DFT results

According to DFT (PBEsol), rhombohedral KYS₂ (R-3m) (-1% biaxial strain in the (11-20) plane) has an energy relative to the unstrained structure of 1.575 meV atom⁻¹ and an avg. in-plane stress (+ = tension) of -1.024 GPa. According to rVV10, TiPt2S2Se4 (P3m1) has a calculated bandgap energy of 0.00 eV. According to DFT-LDA, triclinic Ag₂Zn₂AlInSe₆ (P1) (remark: doubtful: it includes the strain energy of another functional's geometry) has a formation energy of -0.46 eV atom⁻¹. According to MACE-MPA-0 (machine-learned potential), tetragonal WMoVCrC₂ (P4mm) (remark: without LO-TO splitting) has a highest optical phonon frequency at Γ of 699 1/cm. At the hybrid DFT (HSE06) level, NiCu2 (C2/m) shows a cell volume per atom of 11.4 Å3/atom. At the DFT-LDA level, rhombohedral Al₅AsSb₄ (R3m) shows a calculated bandgap energy of 0.37 eV. According to PBEsol on HSE06 bands + spin-orbit coupling, trigonal SnInAsSe (P3m1) has an orientation-averaged electron mobility at 300 K of 2895 cm² V⁻¹ s⁻¹, a μ_n (⊥ c, T = 300 K) of 2164 cm² V⁻¹ s⁻¹, a μ_e,∥c (300 K) of 4358 cm² V⁻¹ s⁻¹, a μ_h (300 K, directional average) of 493.3 cm² V⁻¹ s⁻¹, a hole mobility perpendicular to the c axis at 300 K of 210.3 cm² V⁻¹ s⁻¹ and a μ_h along c at 300 K of 1059 cm² V⁻¹ s⁻¹. At the PBEsol+D3(BJ) level, Cs2K2Mg4SbAs3 (I4mm) (+0.75% biaxial strain in the (001) plane) shows a calculated bandgap energy of 1.19 eV. At the hybrid DFT (HSE06) level, NbPd2Al (P4/mmm) shows a cell volume per atom of 15.0 Å3/atom. According to DFT (r2SCAN), WO3 (Pm-3m) (+2.4% biaxial strain in the (111) plane) has an energy relative to the unstrained structure of 15.57 meV atom⁻¹ and an avg. in-plane stress (+ = tension) of 7.552 GPa. At the PET-OMAD-S (machine-learned potential) level, Mg5SSe4 (Immm) shows a modulus of rigidity (Hill average) of 43.51 GPa, a Hill-averaged Young's modulus of 106.6 GPa, a ν_VRH of 0.225, a polycrystalline longitudinal sound velocity of 5.557 km/s, a polycrystalline transverse sound velocity of 3.310 km/s and a Debye temperature from elastic constants of 404.4 K. At the WC level, monoclinic CaAuInGa (C2/m) (at 1.5 GPa) shows a calculated bandgap energy of 0.00 eV. At the hybrid DFT (HSE06) level, MgZrIrIn (F-43m) (+1.5% biaxial strain in the (001) plane) shows a cell volume per atom of 18.0 Å3/atom. According to r²SCANh, rhombohedral Sr₆Ca₂N₄Se (R3m) (-0.8% biaxial strain in the (0001) plane) has a calculated bandgap energy of 0.82 eV. At the DFT-LDA level, zinc blende CuI (remark: without LO-TO splitting) shows a highest optical phonon frequency at Γ of 156 1/cm. Measurements on it find a highest zone-centre phonon of 133 cm⁻¹ (single crystal, 80 K, Raman). At the PET-OMAD-S (machine-learned potential) level, trigonal SnSi₃ (P-3m1) (+1.5% uniaxial strain along [0001]) shows an energy relative to the unstrained structure of 2.265 meV atom⁻¹ and a uniaxial stress (+ tensile, − compressive) of 1.990 GPa. According to DFT (PBEsol), monoclinic Be₄Si₃CN₈ (C2) has a formation energy of -1.00 eV atom⁻¹. At the DFT (PBEsol) level, SrMg2PAs (P3m1) shows a B_0 of 54 GPa. According to hybrid DFT (HSE06), CrNi2Ag (P4/mmm) (at 10 GPa) has a lowest optical-branch frequency at the BZ center (negative for an imaginary mode) of 112.6 1/cm. According to optB86b-vdW, rhombohedral YCo₂Zn (R3m) has a magnetic moment per atom of 0.51 Bohr magnetons per atom. At the DFT (PBEsol) level, Zr2GaSb3 (P-4m2) shows a C33 of 197.9 GPa, a C44 of 66.39 GPa, an orientationally averaged unscreened plasma frequency of 3.812 eV, a ħω_p,ab of 4.495 eV, a Drude plasma frequency for light polarized along c of 1.783 eV and a (ρλ)_avg over directions of 21.82 10⁻¹⁶ Ω m². According to DFT (PBEsol), rock salt InTe (+2.4% biaxial strain in the (111) plane) has a DOS within ~0.2 eV of E_F of 0.478 states/eV per atom, an average Fermi velocity of 9.614 10⁵ m/s and an avg. in-plane stress (+ = tension) of 1.382 GPa. At the GFN1-xTB (tight binding) level, TiSi5C6 (P3m1) shows a direction-averaged hole mass m_h (harmonic mean) of 1.309 mₑ, a modulus of rigidity (Hill average) of 101.3 GPa, a Hill-averaged Young's modulus of 258.8 GPa, a C11 of 370.8 GPa and a C12 of 131.1 GPa. According to hybrid DFT (HSE06), rhombohedral SrAg₂PbCl₆ (R-3) (+0.75% uniaxial strain along [1-100]) has a cell parameter along the c axis of 20.23 Å, a ρ_calc of 3.989 g cm⁻³, a mean distance to the closest neighbouring atom of 2.712 Å, a minimum distance from Cl to its nearest neighbors of 2.660 Å, a longest Cl–X distance (X = first-shell neighbor) of 3.058 Å and an average transverse strain of -0.315 %.